Crystal	Space group	Case	expt.	Functional	Result
wurtzite ZnS	-	-	band gap 3.91 eV (2H, 2 K, gap at Gamma)	optB86b-vdW	calculated largest energy gap near the Fermi level 2.010 eV; calculated E_LUMO − E_HOMO 2.010 eV
In2Ga5P7	Imm2	-	-	LDA	calculated largest energy gap near the Fermi level 1.113 eV; calculated E_LUMO − E_HOMO 1.113 eV
YPaO4	I4_1/amd	-	-	PBEsol	calculated largest energy gap near the Fermi level 2.919 eV; calculated E_LUMO − E_HOMO 2.919 eV
Fe2TeSO8F2	C2	Mg-for-Fe substitution (Mg_Fe), 1-in-4 replacement	-	B3LYP	calculated largest energy gap near the Fermi level 1.840 eV; calculated E_LUMO − E_HOMO 1.840 eV; cell spin magnetic moment 0.000 μB; maximum local spin moment 3.985 μB
TiSiN2O	Cc	-	-	PBE0	calculated largest energy gap near the Fermi level 4.564 eV; calculated E_LUMO − E_HOMO 4.564 eV
HfSn3O8	C222	N-for-O substitution (N_O) (site 3 of 3), 4.17% N doping	-	B3LYP	calculated largest energy gap near the Fermi level 3.309 eV; calculated E_LUMO − E_HOMO 3.309 eV; cell spin magnetic moment 1 μB; maximum local spin moment 0.625 μB
CdZnSn2O6	R3	In-for-Sn substitution (In_Sn) (site 1 of 2), 1-in-8 replacement	-	PBEsol	calculated largest energy gap near the Fermi level 1.147 eV; calculated E_LUMO − E_HOMO 0.000 eV
B-Ta2O5	C2/c	N-for-O substitution (N_O) (site 1 of 3), 5% N doping	Ta2O5 (phase not stated): band gap 4.0 eV (n-type)	HSE06@PBE	calculated largest energy gap near the Fermi level 2.198 eV; calculated E_LUMO − E_HOMO 1.521 eV; cell spin magnetic moment 1 μB; maximum local spin moment 0.254 μB
Bi3SbSe3Te3	-	sheet	-	revPBE	calculated largest energy gap near the Fermi level 0.810 eV; calculated E_LUMO − E_HOMO 0.810 eV
chalcopyrite ZnGeAs2	I-42d	-	band gap 1.15 eV (chalcopyrite, 300 K)	PBE	calculated largest energy gap near the Fermi level 0.209 eV; calculated E_LUMO − E_HOMO 0.209 eV
wurtzite CdS	P63mc	-	band gap 2.42 eV	HSE06@PBE	calculated largest energy gap near the Fermi level 2.219 eV; calculated E_LUMO − E_HOMO 2.219 eV
Ge3Si3N8	R-3m	-	-	HSE06@PBE	calculated largest energy gap near the Fermi level 2.966 eV; calculated E_LUMO − E_HOMO 2.966 eV